DFT results

Crystal, Space group, Case, Functional, Remark, Result, experimental value
tetragonal tungsten disilicide, I4/mmm, "(001) surface plane, 15.6 Å thick film", PET-MAD-S 1.6 (machine-learned potential), -, surface energy 2.19 J m-2, -
Pb2Si3C5, C2, "(100) surface plane, 7.5 Å thick film", HSE06@PBE, -, EA 3.30 eV, -
wurtzite indium nitride, P6_3mc, "(11-20) surface plane, 7.1 Å thick film", GGA-PBEsol, -, ionization energy 5.40 eV, -
MgCdZn2O4, Cm, "(010) surface, 5.1 Å film", HSE06@PBE, -, computed VBM–CBM gap 3.03 eV, -
GaAlN2, Cm, "substitutional Cd on the Al site (Cd_Al) (site 2 of 3), 1 out of 9", GGA-PBEsol, -, total magnetic moment per cell 0.914 μB; maximum local spin moment 0.132 μB, -
Ti2NbAl9, C2/m, "substitutional Hf on the Ti site (Hf_Ti), 1 out of 6", LDA, -, electronic density of states near the Fermi level (within about 0.4 eV) 0.344 states/eV per atom, -
Ga2SeS, P3m1, -, GLLB-SC, doubtful, electron effective mass 0.20 m0, -
M'-yttrium tantalate, P2/c, "neutral H interstitial (H_i), 24-site supercell, all Δμ = 0 relative to the elemental phases", GGA-PBE, -, formation energy E_f 2.24 eV, -
SnGeS2Se2, Pm, -, PBE+D3(BJ), -, lattice parameter a 5.857 Å; length of lattice vector b 3.630 Å; c-axis lattice parameter 6.301 Å; crystal density 5.124 g/cm^3; mean nearest-neighbour distance 2.526 Å; lattice angle β of the conventional cell 90.09 degrees, -
beta-ruthenium tetraphosphide, P-1, "neutral antisite Ru on the P sublattice (Ru_P) (site 1 of 6), cell size N_atoms = 30", r²SCAN, -, total magnetic moment per cell 1 μB; maximum local spin moment 0.474 μB, -
CaF2-type cobalt disilicide, -, "(111) surface plane, 12.3 Å thick film", GGA-PBEsol, -, electron work function 5.06 eV, CoSi2 (Fm-3m): work function = 4.77 eV (photoemission in ultrahigh vacuum)
cubic strontium titanate, Pm-3m, "substitutional Ba on the Sr site (Ba_Sr), 1 out of 8", RPBE, doubtful: it includes the strain energy of another functional's geometry, ΔE_sub 0.46 eV, -
Ge2SSe, Pmc21, "sheet, 4 layers", rev-vdW-DF2, -, mean nearest-neighbour distance 2.488 Å; height difference Δz between the highest and lowest atoms 18.80 Å; average spacing between adjacent layers 5.390 Å, -
ScAl2Ga3As6, P31m, "substitutional Mg on the Al site (Mg_Al), 1 out of 6", r²SCAN, -, computed largest spacing between adjacent energy levels near the Fermi level 1.207 eV; computed energy separation between the highest filled and lowest empty states 0.000 eV, -
InAl2N3, P3m1, -, r²SCAN, -, lattice parameter a 3.238 Å; c-axis lattice parameter 15.93 Å, -
Ru2Rh3Co3, P3m1, -, GGA-PBEsol, -, lattice parameter a 2.635 Å; c-axis lattice parameter 16.65 Å, -
Ca2InN, P2_1/m, "substitutional O on the N site (O_N), 1 out of 8", MACE-MPA-0 (machine-learned potential), -, ΔE_sub -4.20 eV, -
lithium nitrate, R-3c, "substitutional Mn on the Li site (Mn_Li), 1 out of 8", GGA-PBEsol, -, ΔE_sub 3.05 eV, -
HfSnS2Se2, P3m1, "substitutional Sb on the S site (Sb_S) (next to 3 Hf), 1 out of 8", r²SCAN+D3(BJ), -, lattice parameter a 3.738 Å; c-axis lattice parameter 12.01 Å; ⟨d⟩ from the doped site to its 3 NNs 2.882 Å; ΔV_atom/V_atom 0.070 %, -
CaC2-II, C2/c, "N substituting for C, 1 in 16", PET-OMat-S (machine-learned potential), -, ΔE_sub -1.60 eV, -
NiCuAl2, Imm2, "(100) surface, 8.2 Å film", GGA-PBE, doubtful, electronic density of states near the Fermi level (within about 0.2 eV) 0.393 states/eV per atom, -
ZnHgSeTe, Pmm2, "neutral Te-site vacancy (V_Te), biaxial ε∥ = +0.5% on (100) ≡ {100}_tet, 32 atoms/cell, μi from the pure elements", GGA-PBE, -, formation energy E_f 1.25 eV, -
Na2MnCl4, Pbam, "neutral Cl-site vacancy (V_Cl) (5-fold site), 28-site supercell, all Δμ = 0 relative to the elemental phases", GGA-PBEsol, -, formation energy E_f 3.83 eV, -
RuNiAl2, P4/mmm, "(110) surface plane, 4.2 Å thick film", GGA-PBEsol, -, mean nearest-neighbour distance 2.468 Å; film thickness measured between the outermost atomic centers 2.133 Å; minimum interatomic distance 2.445 Å, -
gallium(II) sulfide, R-3m, "sheet, 1 layer thick", PBE+D3(BJ), -, ionization energy 6.28 eV, GaS (P63/mmc): ionisation energy = 6.5 eV
C49 titanium disilicide, -, "(001) surface plane, 8.9 Å thick film", BLYP, -, computed VBM–CBM gap 0.00 eV, "bulk TiSi2 (C49, Cmcm): band gap = 0 eV (metallic, no gap)"
Sr3NBi, Pm-3m, -, GGA-PBE, -, atomic volume 29.1 Å³/atom, -
In2B, Pnnm, "(001) surface plane, 9.5 Å thick film", LDA (VWN), -, computed VBM–CBM gap 0.00 eV, -
Hf3ZrSe4Te4, Cm, -, PBE+D3(BJ), -, computed VBM–CBM gap 0.00 eV, -
NaLaHfZrO6, I-4, -, r²SCAN, -, atomic volume 13.4 Å³/atom, -
RhPt, R-3m, "(11-20) surface plane, 8.2 Å thick film", GGA-PBEsol, -, electronic density of states near the Fermi level (within about 0.2 eV) 1.780 states/eV per atom, -
MoSiC2, P3m1, "substitutional Fe on the Mo site (Fe_Mo) (site 2 of 2), 1 out of 8", GGA-PBEsol, -, electronic density of states near the Fermi level (within about 0.4 eV) 0.395 states/eV per atom, -